Simulation summary

compound; symmetry; functional; V/N [Å^3/atom]; experimental value
KNiPuBr6; P-31c; r2SCAN+U; 34.5; -
Pu2BrF4; R-3m; r²SCAN; 17.3; -
Zr6CuIn2; P-62m; r²SCAN; 21.9; -
Cs2TlCl4; I4/mmm; r2SCAN+rVV10; 36.0; -
Li6MgSn2; Pnnm; r²SCAN; 17.9; -
La2CoInGa; P4/mmm; r²SCAN; 25.7; -
Ba2Mg2As2O; C2/m; r²SCAN; 24.2; -
YNp2O6; P-3m1; r²SCAN; 12.9; -
ScPtGa; Pnma; r²SCAN; 17.3; -
Li4RuPdGa2; P-4m2; r²SCAN; 13.5; -
Rb2YBiS4; P2/m; r2SCAN+rVV10; 27.7; -
La6RuSn2; P-62m; r²SCAN; 31.4; -
Dy2OS2; Pnma; r²SCAN; 19.8; volume = 19.77 Å³/atom (diffraction)
Ca2Au6Al3; R-3c; r²SCAN; 19.7; -
Y2CuZn; P4/mmm; r²SCAN; 21.7; -
Na2InNpS4; P2/m; r²SCAN; 22.7; -